DFT results

Task: estimate the PET-OMat-S (machine-learned potential) result for the (001) facet of CoNiGeSi (P2₁/m) (slab thickness = 11.9 Å).
Answer: γ_surf 1.4 J/m^2

Task: estimate the DFT (PBE) result for a sheet of WMoTe4 (Cm) (1 layer).
Answer: valence band maximum below the vacuum level 4.8 eV

Q: What does PET-OMat-S (machine-learned potential) give for the (110) facet of NiCoPtAl₃ (P4mm) (slab thickness = 8.1 Å)?
A: The γ_surf is 1.6 J/m^2.

Task: estimate the DFT (PBEsol) result for a neutral V(I) center in CsTlClI (P4mm) (relative to the pure elements, supercell of 32 atoms).
Answer: ΔE_f 3.0 eV

Q: What does DFT-LDA give for AsP₃ (R-3m)?
A: The volume per atom is 17 Å3/atom.

Q: What does MEAM (force field) give for CoCu3 (Cmcm) (remark: without LO-TO splitting)?
A: The highest phonon wavenumber at q = 0 (without LO–TO splitting) is 243 1/cm.

Task: estimate the PET-OMAD-S+D3(BJ) (machine-learned potential) result for chalcopyrite AgGaS2 (I-42d).
Answer: volume per atom 20 Å3/atom
In the lab, it shows a volume of 21.30 Å³/atom (diffraction).

Q: What does DFT-LDA give for the (001) facet of villiaumite (NaF) (slab thickness = 11.3 Å)?
A: The γ_surf is 0.4 J/m^2.

Task: estimate the revPBE+D3(BJ) result for the (11-20) facet of Li₂SnN₂ (P-3m1) (slab thickness = 9.8 Å) (remark: doubtful: it includes the strain energy of another functional's geometry).
Answer: γ_surf 2.2 J/m^2

Task: estimate the DFT (PBEsol) result for the (010) facet of TlTaS₃ (Pnma) (slab thickness = 3.5 Å).
Answer: CBM depth below vacuum 5.2 eV

Task: estimate the DFT (PBE) result for the (110) facet of D03 TaW₃ (slab thickness = 6.7 Å) (remark: doubtful).
Answer: electronic DOS in a window of about ±0.2 eV centered on the Fermi energy 1.005 states/eV per atom

Task: estimate the DFT (PBE) result for vacancy-ordered double perovskite Cs₂HfCl₆.
Answer: volume per atom 35 Å3/atom

Q: What does DFT-LDA give for the (001) facet of alpha-CsReO₄ (slab thickness = 11.0 Å) (remark: doubtful: it includes the strain energy of another functional's geometry)?
A: The γ_surf is 0.2 J/m^2.

Q: What does rSCAN give for a neutral Hᵢ center in C15 ZrV₂ (24-atom host supercell, V-rich regime) (remark: doubtful: it includes the strain energy of another functional's geometry)?
A: The ΔE_f is -1.0 eV.

Q: What does r2SCAN+D4 give for a neutral Hᵢ center in willemite-II Si₃N₄ (28-atom host supercell, N-rich regime) (remark: doubtful: it includes the strain energy of another functional's geometry)?
A: The ΔE_f is 3.7 eV.

Task: estimate the DFT (PBEsol) result for the (0001) facet of Te (P3₁21) (slab thickness = 8.0 Å).
Answer: γ_surf 0.7 J/m^2

Q: What does DFT (PBE) give for CdMnTe2 (P312) (remark: not the ground state)?
A: The heat of formation is -0.1 eV/atom.

Task: estimate the PET-OMat-S (machine-learned potential) result for a sheet of SnGeSe2 (Pmc21) (1 layer) (remark: doubtful: it includes the strain energy of another functional's geometry).
Answer: heat of formation -0.3 eV/atom

Q: What does RPBE give for the (100) surface of TeO3 (Pnma) (13.2 Å film) (remark: doubtful: it includes the strain energy of another functional's geometry)?
A: The γ_surf is 0.9 J/m^2.

Task: estimate the DFT (PBEsol) result for HfMoWTiO8 (Pm).
Answer: theoretical band gap 0.0 eV

Q: What does optB86b-vdW give for a sheet of 1T-HfS2 (P-3m1) (1 layer)?
A: The m_h* (harmonic average over directions) is 0.252 m₀.

Q: What does DFT-LDA give for the (110) facet of CaH₂ (Fm-3m) (slab thickness = 17.1 Å)?
A: The valence band maximum below the vacuum level is 2.8 eV.

Task: estimate the DFT (PBE) result for the (11-20) surface of GaAl2As3 (P3m1) (10.1 Å film) (remark: doubtful: it includes the strain energy of another functional's geometry).
Answer: γ_surf 0.7 J/m^2

Task: estimate the DFT (PBE) result for a Zn(Tl) center in LiCa₂Tl (Fm-3m) (site fraction 1/8) (remark: doubtful: it includes the strain energy of another functional's geometry).
Answer: substitution energy 0.8 eV

Q: What does PBE0@PBE give for Ga2PAs (P3m1)?
A: The theoretical smallest valence-to-conduction band gap at the same k-point is 2.298 eV.
Experiment gives GaP0.5As0.5 (alloy, F-43m) a smallest direct gap of 2.04 eV (polycrystal, 1e+17 carriers per cm³, 300 K, electroreflectance).

Q: What does revPBE+D3(BJ) give for Al3InSb3As (R3m) (remark: doubtful: it includes the strain energy of another functional's geometry)?
A: The heat of formation is -0.1 eV/atom.

Q: What does PET-OMAD-S+D3(BJ) (machine-learned potential) give for a freestanding sheet of α-MgCl₂ (3L)?
A: The energy of cleavage is 0.3 J/m^2.

Q: What does DFT (PBEsol) give for a neutral V(N) center (next to 3 Mo and 1 W) in ordered W₀.₅Mo₀.₅N (P3m1) (36-atom supercell)?
A: The mean outward NN displacement Δr around the defect is -0.100 angstrom and the displacement d_max of the most displaced host atom is 0.129 angstrom.

Q: What does DFT (PBEsol) give for a (101) film of TiSb2 (about 11 Å thick, with Al for the outermost Sb)?
A: The nearest-neighbor distance averaged over all atoms is 2.761 angstrom, the out-of-plane distance between the outermost atoms is 8.647 angstrom and the d_NN between a substituted site and the rest of the film is 2.716 angstrom.

Task: estimate the r2SCAN meta-GGA result for the (11-20) facet of hexagonal HfB₂ (slab thickness = 10.9 Å).
Answer: electronic DOS in a window of about ±0.2 eV centered on the Fermi energy 0.393 states/eV per atom

Q: What does DFT (PBE) give for shandite-type Ni₃Pb₂Se₂ (R-3m) (remark: doubtful)?
A: The electronic DOS in a window of about ±0.4 eV centered on the Fermi energy is 0.498 states/eV per atom.

Q: What does DFT (PBEsol) give for SrMgSe₂ (P4/mmm)?
A: The CBM effective mass is 0.12 m₀.